HISS gives a neutral cadmium self-interstitial in ordered Mg0.5Cd0.5S (Pmc2_1) (32-atom cell) a theoretical widest gap near the Fermi level of 1.905 eV and a theoretical gap between filled and empty levels of 1.905 eV.

DFT-HSE06 predicts that mercury-site gold in Ag2HgI4 (P-42m) (1 in 4) has a theoretical widest gap near the Fermi level of 1.818 eV and a theoretical gap between filled and empty levels of 0.000 eV. Measurements on Ag2HgI4 (I-4) find a band gap of 2.45 eV (nanostructure, diffuse reflectance).

DFT-HSE06 predicts that cadmium-site antimony (site 1 of 4) in Cd4Hg4S5Te3 (Pm) (1 in 8) has a theoretical widest gap near the Fermi level of 0.309 eV and a theoretical gap between filled and empty levels of 0.000 eV.

HISS predicts that NaBaGaF6 (P312) has a theoretical widest gap near the Fermi level of 9.593 eV and a theoretical gap between filled and empty levels of 9.593 eV.

DD-RSH-CAM predicts that a neutral fluorine self-interstitial in NaCaYF6 (P3) (27-atom cell) (remark: doubtful) has a theoretical widest gap near the Fermi level of 9.106 eV.

r²SCAN+rVV10 gives Lu substituting for Sc in ScInTe3 (Cc) (1 in 6) a theoretical widest gap near the Fermi level of 0.756 eV and a theoretical gap between filled and empty levels of 0.756 eV.

HISS predicts that selenium-site sulfur (next to 3 Na, 2 Sc and 1 Y) in Na2YScSe4 (P2/m) (12.5% S) has a theoretical widest gap near the Fermi level of 2.869 eV and a theoretical gap between filled and empty levels of 2.869 eV.

optB88-vdW gives oxygen-site phosphorus (3-fold site) in ordered Hf0.75Ti0.25O2 (P-43m) (1 in 16) (remark: doubtful) a theoretical widest gap near the Fermi level of 0.588 eV.

HSE12 gives a neutral aluminum-on-indium antisite defect in ordered In0.25Al0.75P (Pc) (32-atom cell) a theoretical widest gap near the Fermi level of 2.825 eV and a theoretical gap between filled and empty levels of 2.825 eV.

DFT-PBEsol predicts that Si substituting for N (site 4 of 5) in ScAl4N5 (Cm) (1 in 15) (remark: doubtful) has a theoretical widest gap near the Fermi level of 0.870 eV. When Al0.8Sc0.2N (alloy, P63mc) is measured, the band gap is 5.0 eV (film, absorption edge from spectroscopic ellipsometry).

r²SCAN50 predicts that ordered InCl0.25I0.75 (Cmmm) has a theoretical widest gap near the Fermi level of 3.396 eV and a theoretical gap between filled and empty levels of 3.396 eV.

DD-r²SCANH predicts that beryllium-site silicon in zinc-blende BeSe (1 in 27) has a theoretical widest gap near the Fermi level of 1.731 eV and a theoretical gap between filled and empty levels of 1.357 eV. In experiments on undoped BeSe (adamantine, F-43m), the band gap is 4.3 eV (300 K).

DFT-HSE06 predicts that indium-site titanium in In2GeSiO7 (Cm) (1 in 6) has a theoretical widest gap near the Fermi level of 3.406 eV, a theoretical gap between filled and empty levels of 1.097 eV, a net spin moment of the cell of 1 μB and a largest spin moment on one atom of 0.724 μB.

DFT-HSE06 gives MgZn6S6Se (R3m) a theoretical widest gap near the Fermi level of 2.793 eV and a theoretical gap between filled and empty levels of 2.793 eV.

DFT-HSE06 gives zinc-site beryllium in InGaZnO4 (R3m) (1 in 7) a theoretical widest gap near the Fermi level of 3.207 eV and a theoretical gap between filled and empty levels of 3.207 eV. Experimentally, undoped InGaZnO4 (R-3m) has a band gap of 3.27 eV (powder, optical gap).

DFT-HSE06 predicts that NaLiZnO2 (P3m1) has a theoretical widest gap near the Fermi level of 3.442 eV and a theoretical gap between filled and empty levels of 3.442 eV.